Compound; Space group; Case; Functional; Remark; Result; experimental value
Na3BSe2S; Cc; -; PET-OMat-S (machine-learned potential); -; K_0 14 GPa; -
VOCl; Pmmn; sheet, 1 layer; r2SCAN; -; ionization energy 5.62 eV; -
B2GaAl2P5; No. 160; -; LDA; doubtful: it includes the strain energy of another functional's geometry; ΔH_f -0.26 eV atom⁻¹; -
MgZnO2; No. 123; -; GW (G₀W₀@PBE); -; theoretical VBM–CBM gap 3.22 eV; Mg0.5Zn0.5O (alloy): band gap 4.5 eV (film, metastable solid solution)
cotunnite-type SnCl2; Pnma; Al substituting for Sn, 25% Al; rev-vdW-DF2; -; "unit-cell parameter a 7.851 Å; b lattice parameter 4.372 Å; c-axis length 9.018 Å; average distance from the impurity site to the 7 nearest atoms 2.959 Å; change in cell volume per atom -0.473 %"; -
CaTaFe4; No. 216; -; PBE; -; "N(E) within ~0.4 eV of E_F 0.748 states/eV per atom; spin polarization near E_F 0.46 %; highest spin magnetic moment among all atomic sites 1.819 μ_B"; -
theta-aluminium oxide; No. 12; -; MS2; doubtful: it includes the strain energy of another functional's geometry; ΔH_f -3.23 eV atom⁻¹; Al2O3 (α, R-3c): formation enthalpy -3.4735 eV/atom
RhCuAl6; No. 123; -; PBE; doubtful; N(E) within ~0.4 eV of E_F 0.402 states/eV per atom; -
MgZn5O6; R3; -; PBE; -; "unit-cell parameter a 5.693 Å; c-axis length 15.86 Å"; -
lanthanum copper oxysulfide(100); No. 129; 8.0 Å film; MACE-MPA-0+D3(BJ) (machine-learned potential); -; surface energy 1.09 J m-2; -
MnVN2; R-3m; -; PBE; -; "N(E) within ~0.2 eV of E_F 0.690 states/eV per atom; average Fermi velocity 3.569 10⁵ m/s; spin polarization near E_F 11.25 %; highest spin magnetic moment among all atomic sites 2.501 μ_B"; -
Au6CdZrSeS5; No. 1; -; PBEsol; -; cell volume per atom 23.3 Å³ per atom; -
CsRb3Cl4; No. 229; -; vdW-DF-cx; -; CBM effective mass 0.38 m_0; -
hexagonal diamond (carbon); -; neutral interstitial H atom, 72-atom cell; PBEsol; -; theoretical gap between the highest occupied and lowest unoccupied levels 0.856 eV; -
HfTiSi2(010); No. 26; 5.1 Å film; PBE; -; "average nearest-neighbor distance 2.518 Å; separation of the film's two opposite outermost atomic planes 4.282 Å; shortest interatomic distance d_min 2.395 Å"; -
Sc2Te3; R-3m; sheet, 2 layers; HSE06; -; theoretical VBM–CBM gap 0.98 eV; -
CaSb2; -; (010) film, about 9 Å thick, with Ba for the outermost Ca; r2SCAN; -; electron work function 2.85 eV; -
CaMgF4; No. 109; Au at the Ca position, 1 in 4; HSE06@PBE; -; "theoretical gap between the highest occupied and lowest unoccupied levels 2.608 eV; total spin magnetic moment of the cell 1 μ_B; highest spin magnetic moment among all atomic sites 0.647 μ_B"; -
AgCoNiAl3(11-20); No. 156; 4.2 Å film; PET-OMat-S (machine-learned potential); -; surface energy 1.23 J m-2; -
MnAuSb; F-43m; -; PBEsol; not the ground state; unit-cell parameter a 6.339 Å; a = 6.374 Å (diffraction)
In2SeS; -; Sb at the S position in a sheet, 25% Sb; RPBE; -; ionization energy 5.52 eV; -
Si3Se2O4; No. 5; Sb at the Si position (4-fold site), 1 in 9; PBE; -; ΔE_sub 2.75 eV; -
aluminium nitride(10-10); -; 10.8 Å film; PBE; -; ionization energy 5.63 eV; AlN (P63mc): ionisation energy 9.5 eV (air-exposed epitaxial film, unchanged after sputter and anneal, synchrotron ARUPS)
NbW2Mo3; C2/m; (100) surface, 19.0 Å film; r2SCAN; -; theoretical VBM–CBM gap 0.00 eV; -